Task: estimate the PET-OMat-S+D3(BJ) (machine-learned potential) result for monoclinic InSb₃SeTe₅ (space group Pm).
Answer: cell volume per atom 30.2 Å³/atom

Q: What does PBE give for tetragonal VMg₇ (space group I4/mmm) (+2.4% equibiaxial strain in (110))?
A: The cell volume per atom is 21.8 Å³/atom.

Task: estimate the PET-OMAD-S (machine-learned potential) result for AgLiTa2S6 (space group Cmmm) (at 3 GPa).
Answer: cell volume per atom 19.0 Å³/atom

Q: What does r2SCAN give for SnSiO4 (space group Cmmm)?
A: The cell volume per atom is 9.9 Å³/atom.

Q: What does r2SCAN give for trigonal VHf₂N₃ (space group P3̄m1)?
A: The cell volume per atom is 10.7 Å³/atom.

Q: What does PBE give for alpha′-Ga₂S₃ (space group Cc)?
A: The cell volume per atom is 22.9 Å³/atom.
As measured, it has a volume of 21.34 Å³/atom (294 K, diffraction).

Task: estimate the PBEsol result for C14 Mn₂Zr (space group P6₃/mmc) (spin-polarized, FM).
Answer: cell volume per atom 13.8 Å³/atom

Q: What does PBE give for rhombohedral Hf₂Si (space group R3̄m)?
A: The cell volume per atom is 21.0 Å³/atom.

Task: estimate the PBEsol result for tetragonal HfZn₄SiO₈ (space group I4̄).
Answer: cell volume per atom 12.4 Å³/atom

Q: What does MACE-MPA-0 (machine-learned potential) give for tetragonal TiZrBa₂O₆ (space group P4mm)?
A: The cell volume per atom is 14.3 Å³/atom.

Q: What does MACE-MPA-0 (machine-learned potential) give for tetragonal Pd₅PtFe₆ (space group P4/mmm) (-1.6% uniaxial strain parallel to [100])?
A: The cell volume per atom is 13.9 Å³/atom.

Task: estimate the PBEsol result for W2MoSi6 (space group I4/mmm).
Answer: cell volume per atom 13.4 Å³/atom